First-principles data

We ran r2SCAN meta-GGA on NbW3CN3 [P3m1] and found that its computed band gap is 0.00 eV.
When wurtzite beryllium monoxide [P63mc] is calculated with HSE06 hybrid DFT, the computed band gap is 9.64 eV. Experimentally, it has a band gap of 10.4 eV.
We ran rev-vdW-DF2 on Cu2ZnSiS2Se2 [Fmm2] (at 4 GPa) and found that its computed band gap is 0.90 eV.
When potassium beryllium nitride (KBeN) [Cmce] is calculated with DD-RSH-CAM, the computed band gap is 3.41 eV.
We ran HSE06 hybrid DFT on SbRh3 [Pm-3m] (-1.2% biaxial strain parallel to (001)) and found that its computed band gap is 0.00 eV.
We ran HSE06 hybrid DFT on Lu3C2 [P-3m1] (on the lattice of Y3C2) and found that its computed band gap is 0.00 eV.
When ordered Cs0.5Rb0.5VN2 [F-43m] (uniaxially strained by +1% along [110]) is calculated with AM05, the computed band gap is 0.51 eV.
We ran r2SCAN+D3(BJ)-ATM on V2RhSi2 [P4/mbm] (on the lattice of Ti2RhSi2) and found that its computed band gap is 0.00 eV.
We ran HSE06 hybrid DFT on Mg2ZrSO3 [Cm] and found that its computed band gap is 2.94 eV.
We ran HSE06 hybrid DFT on ordered NaAgSe0.5Te0.5 [P-6m2] and found that its computed band gap is 0.51 eV.
When Ga5NP4 [Imm2] (constrained to the Al5NP4 lattice) is calculated with r2SCAN+rVV10, the computed band gap is 0.58 eV.
We ran HSE12s+SOC on InAl3N3As [R3m] (+1.5% biaxial strain parallel to (0001)) and found that its computed band gap is 0.00 eV.
We ran HISS on MgTa2O6 [Amm2] and found that its computed band gap is 6.39 eV. When MgTa2O6 (P42/mnm) is measured, the band gap is 4.28 eV (absorption edge in optical transmission).
We ran DD-RSH-CAM on magnesium zinc fluoride (MgZn2F6) [P-31m] (at 16 gigapascals) and found that its computed band gap is 12.16 eV.
When barium copper silver oxide (Ba2Cu3AgO4) [C2/m] (uniaxially strained by +2% along [010], zero transverse strain) is calculated with HSE06 hybrid DFT, the computed band gap is 2.82 eV.
When Cd2Y [Fd-3m] is calculated with r2SCAN meta-GGA, the computed band gap is 0.00 eV.
We ran r2SCAN50 on MgTe [F-43m] (+2.25% shear strain between [001] and [110]) and found that its computed band gap is 5.45 eV. In experiments on unstrained MgTe (F-43m), the band gap is 3.6 eV.
When LaPbO2Br [I4mm] (+2% biaxial strain in the (001) plane, other dimensions held) is calculated with DFT-LDA, the computed band gap is 2.58 eV.
When hafnium ruthenium vanadium nitride (HfRuVN3) [Imm2] is calculated with HSE06 hybrid DFT, the computed band gap is 0.00 eV.
When ScZrRhCu [F-43m] (at 12 GPa) is calculated with HSE06 hybrid DFT, the computed band gap is 0.00 eV.
We ran r2SCAN+rVV10 on MgBeSi2As4 [I-4] and found that its computed band gap is 1.42 eV.
When HfSnO4 [I-4m2] (+1.6% biaxial strain in the (110) plane) is calculated with HSE06 hybrid DFT, the computed band gap is 4.78 eV.
We ran r2SCAN meta-GGA on lanthanum yttrium oxide (LaY3O8) [Cm] and found that its computed band gap is 2.89 eV.
When PbMg3SeTe3 [P3m1] (constrained to the HgMg3SeTe3 lattice) is calculated with HSE06 hybrid DFT, the computed band gap is 1.99 eV.